DFT results

The point defect O_i (q = 0) in GeSb2Te4 (R3m) (28-atom supercell, referenced to the pure elements) was studied in r2SCAN+rVV10 (remark: doubtful: it includes the strain energy of another functional's geometry), where its defect formation energy equals -1.02 eV.
The (110) surface of HfTi3 (P4/mmm) (4.2 Å film) was studied in MACE-MPA-0 (machine-learned potential), where its surface energy equals 1.36 J/m².
Within DFT-PBEsol, Li4Cd2SiGeO8 (Pm) is found to have a volume of 11.3 Å³ per atom.
Within SevenNet-l3i5 (machine-learned potential), the AlGa2In3P6(100) surface (C2) (d_slab = 18.0 Å) is found to have a surface energy of 0.62 J/m².
CoNi2Si6 (I4/mmm) was studied in DFT-r2SCAN, where its density of states within about 0.2 eV of the Fermi level equals 0.139 states/eV per atom.
Within DFT-r2SCAN, CNNbTa (Pmm2) is found to have a lattice constant a of 2.865 Å, a lattice constant b of 3.007 Å and a lattice constant c of 5.183 Å.
A 2D form of Se5Ta2 (Pmmn) (2-layer) was studied in r2SCAN+rVV10, where its electron affinity equals 5.49 eV.
Within DFT-PBE, the (001) surface of Fe2GeSi (P21) (13.8 Å film) is found to have a mean distance to the nearest neighbour of 2.332 Å, a distance between the film's outermost nuclei of 13.31 Å and a shortest distance between two atoms of 2.267 Å.
Within DFT-r2SCAN, ordered Mg0.75Zn0.25S (P-43m) is found to have a volume of 21.8 Å³ per atom.
the B2Ru(100) surface (Pmmn) (d_slab = 4.3 Å) was studied in DFT-PBEsol, where its mean distance to the nearest neighbour equals 1.861 Å, its distance between the film's outermost nuclei equals 2.685 Å and its shortest distance between two atoms equals 1.707 Å.
The point defect V_Nb (q = 0) in NbP (I4_1md) (36-atom supercell, Nb-rich conditions) was studied in RPBE (remark: doubtful: it includes the strain energy of another functional's geometry), where its defect formation energy equals 4.31 eV.
A neutral Mo-on-Se antisite (site 1 of 3) in TaMoSe3Te (P3m1) (24-atom cell, from the pure elements) was studied in PET-MAD-S 1.6 (machine-learned potential) (remark: doubtful: it includes the strain energy of another functional's geometry), where its defect formation energy equals 4.39 eV.
the CoHfSi(110) surface (F-43m) (d_slab = 4.1 Å) was studied in DFT-PBE, where its density of states within about 0.2 eV of the Fermi level equals 0.917 states/eV per atom and its largest spin moment on one atom equals 0.000 μB.
BiSbS3 (C2/m) was studied in DFT (LDA) (remark: doubtful: it relaxed to a cell whose proportions differ from the given one's by over 8%), where its energy of formation equals -0.30 eV per atom.
the AlGaO3(11-20) surface (R3c) (d_slab = 9.8 Å) was studied in DFT-PBEsol, where its electron affinity equals 4.84 eV.
Within WC, HfSiTa (Fmmm) is found to have a density of states within about 0.2 eV of the Fermi level of 0.564 states/eV per atom.
ordered Cs0.25Rb0.75O (C2) was studied in DFT-PBEsol, where its hole mass (harmonic mean over directions) equals 2.136 m_e, its shear modulus (Hill average) equals 9.22 GPa, its Young's modulus (Hill average) equals 24.93 GPa, its highest zone-centre vibration of the computed cell equals 838.0 cm⁻¹, its energy of mixing from CsO and RbO in the Immm structure equals 4.315 meV/atom and its Poisson's ratio (Hill average) equals 0.352.
Within SCAN, MoSiC2 (R3m) is found to have a density of states within about 0.4 eV of the Fermi level of 0.439 states/eV per atom.
Within MS2, ordered Sn0.125Ge0.75Si0.125 (P3m1) is found to have a density of states within about 0.4 eV of the Fermi level of 0.063 states/eV per atom.
The (10-10) face of lonsdaleite (C) (P6_3/mmc) (hydrogen-terminated film, 4.4 Å thick) was studied in vdW-DF, where its electron affinity equals 0.72 eV.
A neutral La-on-Gd antisite in LaGdH6 (R-3m) (32-atom cell, from the pure elements) was studied in PET-OMat-S (machine-learned potential), where its defect formation energy equals -0.10 eV.
Within SevenNet-0 (machine-learned potential), a neutral Si vacancy (next to 4 Ge, 1 Si and 5 W) in WGeSi (Pm) (24-atom cell, from the pure elements) is found to have a defect formation energy of 0.74 eV.
Within DFT-PBEsol, the CoFeNi(100) surface (I4mm) (d_slab = 6.1 Å) is found to have a surface energy of 2.79 J/m².
anatase-type ZrO2 (I41/amd) was studied in rigid-ion Morse (force field), where its volume equals 14.2 Å³ per atom. In the lab, ZrO2 (P21/c) shows a volume of 11.74 Å³/atom (diffraction).